First-principles data

Compound  Symmetry  System  observed  Functional  Remark  Result
PdPtB2  I-4m2, tetragonal  at 4.5 GPa  -  DFT (PBEsol)  without LO-TO splitting  highest optical phonon frequency at Γ 996 1/cm
zinc monoselenide  R3m, rhombohedral  -2% biaxial strain in the (0001) plane  unstrained ZnSe (zincblende, F-43m): band gap 2.7 eV (298 K)  HSE06 hybrid DFT  -  calculated minimum vertical band gap 2.391 eV; total energy per atom referenced to zero strain 7.701 meV atom⁻¹; mean in-plane stress (negative in compression) -2.730 GPa
BiSbTe3  P21/m  -  -  r2SCAN meta-GGA  -  a 7.567 Å; lattice parameter b 4.333 Å; unit-cell parameter c 11.45 Å; theoretical density 6.438 g/cc; mean distance to the closest neighbouring atom 3.023 Å; conventional unit cell angle β 101.3 degrees
stannite CuZn2GaSe4  -  -  -  r2SCAN meta-GGA  -  theoretical density 5.406 g/cc; mean distance to the closest neighbouring atom 2.426 Å; a 5.640 Å; unit-cell parameter c 11.20 Å; Zn-site bond length averaged over the 4 nearest neighbours 2.452 Å
Cs2TeO4  I4/mmm  on the lattice of Rb2TeO4  -  r2SCAN+D3(BJ)  without LO-TO splitting  highest optical phonon frequency at Γ 800 1/cm
RhPb2  Fm-3m, cubic  -  RhPb2 (I4/mcm): volume 21.64 Å³/atom (diffraction)  OFR2  -  V/N 24 A^3/atom
NbPd4  I4/m  -0.5% biaxial strain in the (001) plane  -  r2SCAN meta-GGA  -  near-Fermi-level density of states (DOS, window half-width ≈ 0.2 eV) 0.716 states/eV per atom; total energy per atom referenced to zero strain 0.471 meV atom⁻¹; mean in-plane stress (negative in compression) -0.960 GPa
Ca2LaRuO6  P-1, triclinic  on the lattice of Ba2LaRuO6  -  DFT-LDA  -  net magnetization 0.3 μB per atom
silicon(IV) oxide  Ibam, orthorhombic  -  SiO2 (rutile (stishovite), P42/mnm): highest zone-centre phonon 967 cm⁻¹ (Raman scattering)  r2SCAN meta-GGA  without LO-TO splitting  highest optical phonon frequency at Γ 1230 1/cm
Mg2HgZnS4  P3m1, trigonal  -  -  r2SCAN meta-GGA  -  V/N 23 A^3/atom
Li2CdZnAs2  R3m, rhombohedral  on the lattice of Li2CdZnP2  -  DFT-LDA  -  calculated minimum vertical band gap 0.705 eV
scandium sesquiselenide  P-3m1, trigonal  -  -  r2SCAN+rVV10  -  reciprocal of the direction-averaged inverse hole effective mass 0.688 m_0
CaSeS  Cmcm  -  -  rev-vdW-DF2  -  calculated Eg 0.0 eV
TiMo2NbC2  Pm, monoclinic  -  -  DFT (PBEsol)  without LO-TO splitting  highest optical phonon frequency at Γ 694 1/cm
In2GaAlSe4  C2, monoclinic  +4.5% biaxial strain in the (001) plane, other dimensions held  -  DFT (PBEsol)  -  total energy per atom referenced to zero strain 18.14 meV atom⁻¹; mean in-plane stress (negative in compression) 2.155 GPa
Ba3BSbO3  P6_3/mmc, hexagonal  -  -  DFT (PBEsol)  -  bulk modulus 49 GPa
Si4Sn3Ge  P1, triclinic  -  -  HSEsol  -  calculated Eg 0.7 eV
molybdenum(IV) oxide  P4_2/mnm, tetragonal  on the lattice of VO2  MoO2 (monoclinic, P21/c): highest zone-centre phonon 740 cm⁻¹ (film, Raman spectroscopy)  DFT (PBEsol)  without LO-TO splitting  highest optical phonon frequency at Γ 909 1/cm
MgTaAu2  Pmmm, orthorhombic  on the lattice of MgTaIr2  -  vdW-DF-C09  -  near-Fermi-level density of states (DOS, window half-width ≈ 0.2 eV) 0.621 states/eV per atom; Fermi-surface average of vF 4.910 10⁵ m/s
SrCdSn  P6_3mc, hexagonal  -  -  r2SCAN meta-GGA  -  ΔHf -0.6 eV/atom
Sr2AuO2Br  R-3m, rhombohedral  -  -  SG4  doubtful  reciprocal of the direction-averaged inverse hole effective mass 6.095 m_0
Ga2AlB3N2P4  Cm  -  -  ωB97X  -  calculated minimum vertical band gap 5.918 eV
Cd3Sn2Se4Te  R3m, rhombohedral  -  -  DFT (PBEsol)  -  V/N 25 A^3/atom
Sc6Bi2SbS3  C2/m  -0.8% uniaxial strain along [010]  -  r2SCAN+D3(BJ)-ATM+SOC  -  V/N 21 A^3/atom